Calculated properties

monoclinic Ag3CuS3 (#11) by r2SCAN -> calculated band-gap energy 0.0 eV
rhombohedral TlYTe2 (#166) by r2SCAN+rVV10 -> atomic volume 34 Å^3/atom
NiZnSi (F-43m), (110) surface, no spin by r2SCAN -> work function Φ 4.7 eV
Ba2LaCu4Au (R-3m) by r2SCAN -> mass density 6.94 g cm⁻³, formation energy ΔE_cp relative to the most competing phases 51 meV per atom, atomization energy per atom 3.63 eV/atom, N(E_F) 0.50 per eV per atom
(0001)-oriented trigonal Ni3Au6In17Ga surface (#157), slab: large by r2SCAN -> ΔE_ads(COOH) at the r²SCAN level -0.59 eV, ΔE_ads(HCOO) at the r²SCAN level -1.49 eV, r2SCAN adsorption energy difference (COOH minus HCOO) 0.9 eV
hexagonal KGd2H2S2 (#194), H(i) by r2SCAN -> binding energy (BE) of one additional H atom 0.69 eV, effective volume of one added hydrogen atom -3.8 Å^3, M_tot(host cell + one H atom) − M_tot(host cell) -0.69 μB
monoclinic InAl2Sb3 (#9) by r2SCAN+rVV10 -> G 29 GPa, Young's modulus (Y) 73 GPa
Ga3RhO6 (P21/m), (100) surface, on: cation by r2SCAN -> adsorption energy of H2O at a cation site -1.28 eV, adsorption energy of NH3 at a cation site -1.86 eV, ΔΔE_ads(H2O − NH3) at a metal/metalloid ion site 0.59 eV
orthorhombic CaAuH (#63) by r2SCAN -> ΔH_f -0.6 eV/atom
rhombohedral MgBe10C4N2 (#166) by r2SCAN -> magnetization M 0.0 Bohr magnetons per atom
orthorhombic ScC (#62) by r2SCAN -> ΔH_f -0.6 eV/atom
BaHfN2 (P4/nmm) by r2SCAN+rVV10 -> K_0 116 GPa
M'-TmTaO4 by HSE06 -> atomic volume 12 Å^3/atom
tetragonal W3Ga2Si4 (#139) by r2SCAN+rVV10 -> mass density 10.63 g cm⁻³, formation energy ΔE_cp relative to the most competing phases 71 meV per atom, atomization energy per atom 5.79 eV/atom, N(E_F) 0.45 per eV per atom
cubic La3Au3Sb4 (#220) by HSE06 -> calculated band-gap energy 0.9 eV; vs experiment: band gap = 0.15 eV (polycrystal, optical reflectivity)
tetragonal Pb2ThO4 (#139) by vdW-DF-cx -> atomic volume 18 Å^3/atom